DFT results

According to HSE06, PdCuP (P4/nmm, tetragonal) has a density of states within about 0.2 eV of the Fermi energy of 0.431 states/eV per atom.
According to PET-OMat-S+D3(BJ) (machine-learned potential), MgCdZn2S4 (P3m1) has a bulk modulus B_0 of 66 GPa.
According to v2-sregTM, HgPbSeTe (P-6m2, hexagonal) has a calculated band gap E_g of 0.00 eV.
At the rVV10 level, OsHCl6 (C2/m, monoclinic) (at 2 GPa) shows a maximum zone-centre phonon frequency ω_max of the modelled cell of 985.0 cm⁻¹.
At the HSEsol level, ZnAgAu2Ti2Mg2 (P-4m2, tetragonal) shows a density of states within about 0.2 eV of the Fermi energy of 0.290 states/eV per atom.
According to r²SCAN, Cd5Hg3S8 (P3m1) has a formation energy from the elements of -0.60 eV per atom.
At the PET-OMat-S+D3(BJ) (machine-learned potential) level, B2 potassium hydride (-2.4% biaxial strain in the (001) plane) shows a ΔE vs. the undeformed cell of 3.923 meV atom⁻¹ and an avg. in-plane stress (+ = tension) of -1.499 GPa.
At the rVV10 level, Bi3AlSe6 (R3m) shows a m_h* (harmonic average over directions) of 0.545 m_0.
According to r²SCAN, CuAgPt (P3m1, trigonal) has a room-temperature resistivity of 3.9 micro-ohm cm.
At the vdW-DF3-opt2 level, Ru2CaSrSi2 (P4mm, tetragonal) shows a V/N of 21.0 A^3/atom.
According to r²SCAN, AlMgCa (Imma, orthorhombic) has a density of states within about 0.2 eV of the Fermi energy of 0.536 states/eV per atom, an orientationally averaged unscreened plasma frequency of 5.261 eV and an orientation-averaged ρλ product of 13.15 10⁻¹⁶ Ω m².
According to r²SCAN, Mo4WNb (Cmm2, orthorhombic) has a density of states within about 0.2 eV of the Fermi energy of 0.472 states/eV per atom, an orientationally averaged unscreened plasma frequency of 7.274 eV and an orientation-averaged ρλ product of 7.903 10⁻¹⁶ Ω m².
According to rigid-ion Morse (force field), titanium orthosilicate (Cmmm, orthorhombic) (remark: without LO-TO splitting) has a highest optical phonon frequency at Γ of 953 cm⁻¹.
According to GFN1-xTB (tight binding), AlGa2InSbP3 (Pm, monoclinic) has a Voigt–Reuss–Hill shear modulus of 29.71 GPa, a Hill Young's modulus E_H of 77.97 GPa, a maximum zone-centre phonon frequency ω_max of the modelled cell of 394.1 cm⁻¹, a VRH Poisson's ratio of 0.312, a Vickers hardness (empirical model) of 4.486 GPa and a polycrystalline longitudinal sound velocity of 5.020 km s⁻¹.
According to r²SCAN, RhNb4 (R-3m, rhombohedral) has a formation energy from the elements of -0.18 eV per atom.
According to MACE-MPA-0 (machine-learned potential), WTi2 (I4/mmm, tetragonal) (remark: without LO-TO splitting) has a highest optical phonon frequency at Γ of 253 cm⁻¹.
At the PBEsol level, Rh4Pt3Ir (R-3m, rhombohedral) shows a stiffness matrix element C33 of 532.5 GPa, a stiffness matrix element C44 of 133.2 GPa, a maximum zone-centre phonon frequency ω_max of the modelled cell of 236.6 cm⁻¹, a mixing energy relative to IrRh and PtRh in the R-3m structure of 19.50 meV atom⁻¹, a VRH Poisson's ratio of 0.298 and a polycrystalline longitudinal sound velocity of 5.328 km s⁻¹.
According to rVV10, InBi3S6 (R3m, rhombohedral) (remark: without LO-TO splitting) has a highest optical phonon frequency at Γ of 259 cm⁻¹.
According to HSE06, SnY2S (R-3m, rhombohedral) has a V/N of 24.7 A^3/atom.
According to PBEsol, Zn2AgRu (Fm-3m, cubic) (remark: without LO-TO splitting) has a highest optical phonon frequency at Γ of 206 cm⁻¹.
According to PET-OMat-S (machine-learned potential), ScSbO3 (R3m) (remark: without LO-TO splitting) has a highest optical phonon frequency at Γ of 639 cm⁻¹.
At the HSE06 level, PtMgSi (F-43m, cubic) shows a calculated band gap E_g of 0.00 eV. As measured, PtMgSi (phase not stated) has a band gap of 0 eV (a metal, no gap).
At the HSE06 level, Cu4FeS4 (I-42m, tetragonal) (at 3 GPa) shows a V/N of 16.6 A^3/atom.
According to HSE06, In4SiGeS2Te4 (Amm2, orthorhombic) (at 1.5 GPa) has a density of states within about 0.4 eV of the Fermi energy of 0.338 states/eV per atom.
According to PBEsol, Pt2TaMg (P4/mmm, tetragonal) has a V/N of 15.7 A^3/atom.
At the PET-OMat-S (machine-learned potential) level, Al2Pt5La (I4/mmm, tetragonal) shows a bulk modulus B_0 of 150 GPa.
At the r²SCAN level, TlSbTeO6 (P312, trigonal) (+1% biaxial strain in the (0001) plane) shows a unit cell dimension a of 5.313 Å, a length of lattice vector c of 6.215 Å, a calculated density of 6.008 g/cm^3, an average distance from each atom to its closest neighbor of 2.060 Å, a minimum first-shell coordination distance d_min of Te of 1.951 Å and a distance from tellurium to the furthest atom in its first coordination sphere of 1.951 Å.
At the PET-OMat-S (machine-learned potential) level, Mo6NbTi (P4/mmm, tetragonal) shows a bulk modulus B_0 of 223 GPa.
According to CHGNet 0.3.0 (machine-learned potential), zinc oxide (I4cm, tetragonal) (-1.5% biaxial strain in the (110) plane) has a V/N of 13.6 A^3/atom. Measurements on unstrained ZnO (P63mc) find a volume of 11.90 Å³/atom (298 K, diffraction).
At the PBEsol level, AgNaY2S4 (Pm, monoclinic) shows a maximum zone-centre phonon frequency ω_max of the modelled cell of 312.4 cm⁻¹.
At the PBEsol level, CaAl2Sb2 (R-3m) shows a stiffness matrix element C33 of 69.36 GPa, a stiffness matrix element C44 of 27.56 GPa, a VRH Poisson's ratio of 0.268, a polycrystalline longitudinal sound velocity of 4.571 km s⁻¹, an isotropic aggregate V_S of 2.575 km s⁻¹ and a Debye temperature from elastic constants of 280.9 K.
According to SevenNet-l3i5 (machine-learned potential), ThNa2Rb2O4 (C2/m, monoclinic) (remark: without LO-TO splitting) has a highest optical phonon frequency at Γ of 495 cm⁻¹.